Computed values

When a two-dimensional crystal of Hf₂ZrSe₄S₂ is calculated with DFT (PBEsol), the theoretical band gap is 0.58 eV.

When the monoclinic Co₃NiSi₂ (010) surface (P2₁/m) (7.3 Å thick layer) is calculated with r²SCAN+rVV10, the theoretical band gap is 0.00 eV.

We ran LDA+U on tetragonal SrCaPbTiO₆ (I-4) and found that its theoretical band gap is 1.59 eV.

We ran optB88-vdW on cubic MoAl₁₂ (Im-3) and found that its theoretical band gap is 0.00 eV.

We ran HSE06@PBE on the monoclinic aluminum niobate (100) surface (11.6 Å thick layer) and found that its theoretical band gap is 5.40 eV.

We ran DFT (PBE) on rhombohedral Al₂InGaO₆ (R3) and found that its theoretical band gap is 3.39 eV.

We ran hybrid DFT (HSE06) on a two-dimensional crystal of tin monoxide and found that its theoretical band gap is 3.98 eV.

We ran optB88-vdW on the (100) surface of HfTi5N6 (C2/m) (13.6 Å film) and found that its theoretical band gap is 0.00 eV.

When B2 MoW is calculated with DFT (PBEsol), the theoretical band gap is 0.00 eV.

We ran WC on orthorhombic LiSi₂N₃ (Cmc2₁) and found that its theoretical band gap is 5.01 eV. Measurements on LiSi2N3 (Cmc21) find an optical gap of 6.4 eV (the energy of exciton creation, at an unstated temperature, by diffuse reflectance).

We ran HSEsol on half-Heusler HfPtGe and found that its theoretical band gap is 1.57 eV.

When the trigonal AgPd₂AuSn₂ (10-10) surface (P-3m1) (8.0 Å thick layer) is calculated with DFT (r2SCAN), the theoretical band gap is 0.00 eV.